{"formula": "PtCoSi2", "sg": "#26", "case": "biaxially strained by +0.75% in the (001) plane", "xc": "vdW-DF-cx", "calculated energy gap [eV]": 0.00}
{"formula": "SrMgSe2", "sg": "R-3m", "xc": "GGA-PBEsol", "conduction-band effective mass [m_0]": 0.40}
{"formula": "Ti8CN3", "sg": "#21", "case": "under 8 GPa pressure", "xc": "r2SCAN+rVV10", "mean density of states in a window of roughly ±0.4 eV centred on EF [states/eV per atom]": 0.444}
{"formula": "Bi2GaIn", "sg": "#156", "xc": "PBE+D3(BJ)", "V/N [Å^3/atom]": 35.0}
{"formula": "VTaC2", "sg": "#123", "xc": "r²SCAN", "V/N [Å^3/atom]": 10.2}
{"formula": "scheelite-type zirconium silicate", "case": "(100) biaxial strain, ε∥ = +2%, ε⊥ = 0", "measured": "unstrained ZrSiO4 (I41/a): highest zone-centre phonon 887 cm⁻¹ (298 K, Raman)", "xc": "GGA-PBEsol", "remark": "without LO-TO splitting", "highest phonon wavenumber at q = 0 (without LO–TO splitting) [cm^-1]": 837}
{"formula": "fcc cobalt", "measured": "saturation moment per atom 1.7 μB (fcc, approximate value)", "xc": "LDA", "magnetization M [μB per atom]": 1.51}
{"formula": "Mo2NbHfC2", "sg": "#156", "xc": "WC", "formation energy [eV/atom]": -0.44}
{"formula": "half-Heusler FeTaSb", "case": "biaxially strained by +1% in the (001) plane", "xc": "GGA-PBEsol", "V/N [Å^3/atom]": 17.2}
{"formula": "MoGeSi", "sg": "#107", "case": "biaxially strained by +1.2% in the (110) plane", "xc": "GGA-PBEsol", "a-axis length [Å]": 3.258, "c lattice constant [Å]": 8.104, "D_calc [g/cm³]": 7.592, "average nearest-neighbor distance [Å]": 2.623, "smallest first-neighbour distance of silicon [Å]": 2.616, "maximum first-shell Si–neighbour separation r_max [Å]": 2.780}
{"formula": "CdZnSe2", "sg": "Cm", "xc": "r²SCAN", "a-axis length [Å]": 15.39, "b-axis lattice constant [Å]": 4.152, "c lattice constant [Å]": 7.250, "D_calc [g/cm³]": 5.423, "average nearest-neighbor distance [Å]": 2.507, "angle between the a and c axes of the conventional cell [degrees]": 117.4}
{"formula": "RhCu2Al6", "sg": "P2/m", "xc": "MS2", "mean density of states in a window of roughly ±0.2 eV centred on EF [states/eV per atom]": 0.314}
{"formula": "BaCa7Zn4S12", "sg": "Pm", "xc": "GGA-PBEsol", "formation energy [eV/atom]": -1.68}
{"formula": "Ru2N", "sg": "#166", "xc": "GGA-PBEsol", "D_calc [g/cm³]": 11.10, "average nearest-neighbor distance [Å]": 2.113, "a-axis length [Å]": 2.720, "c lattice constant [Å]": 15.14, "⟨dNN⟩ (Ru site, 3-fold coordination) [Å]": 2.113}
{"formula": "ZrAl2MgO6", "sg": "#123", "xc": "LDA", "hole effective mass (harmonic mean over directions) [m_0]": 1.802}
{"formula": "H2TeO3", "sg": "#1", "case": "under 10 GPa pressure", "xc": "CHGNet 0.3.0 (machine-learned potential)", "remark": "doubtful: it relaxed to a cell whose proportions differ from the given one's by over 8%", "V/N [Å^3/atom]": 8.8}
{"formula": "PtHfSe4", "sg": "#10", "xc": "PBE+D3(BJ)", "bulk modulus B [GPa]": 39}
{"formula": "AgCo7O8", "sg": "R-3m", "xc": "AM05", "remark": "doubtful: it includes the strain energy of another functional's geometry", "formation energy [eV/atom]": -0.55}
{"formula": "PbAu4GeP4", "sg": "#38", "case": "biaxially strained by +1.5% in the (010) plane", "xc": "GGA-PBE", "mean density of states in a window of roughly ±0.2 eV centred on EF [states/eV per atom]": 0.353, "strain-induced change in total energy [meV per atom]": 6.597, "⟨σ∥⟩ (tension positive) [GPa]": 3.260}
{"formula": "manganese phosphorus triselenide (MnPSe3)", "sg": "#12", "case": "with the lattice vectors of MnPS3", "xc": "r²SCAN", "magnetization M [μB per atom]": 0.00}
{"formula": "Sc2ZnSiO6", "sg": "P21/c", "case": "+0.75% shear strain between [100] and [010]", "xc": "GGA-PBEsol", "calculated Eg^dir [eV]": 4.306}
{"formula": "RePBr", "sg": "#187", "xc": "HSEsol", "calculated energy gap [eV]": 0.00}
{"formula": "Mo2SSe3", "sg": "#156", "case": "(0001) biaxial strain, ε∥ = +1.5%, ε⊥ = 0", "xc": "PBE+D3(BJ)", "average nearest-neighbor distance [Å]": 2.497, "smallest first-neighbour distance of molybdenum [Å]": 2.425, "maximum first-shell Mo–neighbour separation r_max [Å]": 2.541}
{"formula": "Bi2HfSrSb2", "sg": "#39", "xc": "GGA-PBEsol", "formation energy [eV/atom]": -0.32}
{"formula": "Li7NaO4", "sg": "#8", "case": "(010) biaxial strain, ε∥ = +1%, ε⊥ = 0", "xc": "HSE06@PBE", "calculated Eg^dir [eV]": 5.873}
{"formula": "lead bromide (PbBr2)", "sg": "#136", "measured": "PbBr2 (Pnma): band gap 4.1 eV (8 K, two-photon excitation spectroscopy)", "xc": "MS2", "calculated energy gap [eV]": 2.65}
{"formula": "W5Ti", "sg": "#65", "xc": "GGA-PBE", "a-axis length [Å]": 3.176, "b-axis lattice constant [Å]": 13.48, "c lattice constant [Å]": 4.498, "D_calc [g/cm³]": 16.67, "average nearest-neighbor distance [Å]": 2.723}
{"formula": "Zn3CdS3Se", "sg": "#156", "xc": "PET-OMat-S (machine-learned potential)", "V/N [Å^3/atom]": 22.5}
{"formula": "ZnMgSe2", "sg": "#156", "case": "biaxially strained by +0.8% in the (0001) plane", "xc": "GGA-PBE", "calculated energy gap [eV]": 1.53}
{"formula": "ZnPbTe2", "sg": "#166", "xc": "GGA-PBEsol", "bulk modulus B [GPa]": 53}
{"formula": "ZrCs2F4Br2", "sg": "#123", "case": "ε_[001] = -1%, uniaxial", "xc": "LDA", "remark": "doubtful: it includes the strain energy of another functional's geometry", "strain-induced change in total energy [meV per atom]": -2.369}
{"formula": "4H-gold", "case": "ε_[0001] = -0.75%, uniaxial", "xc": "TPSS", "mean Fermi speed [10⁵ m/s]": 13.12}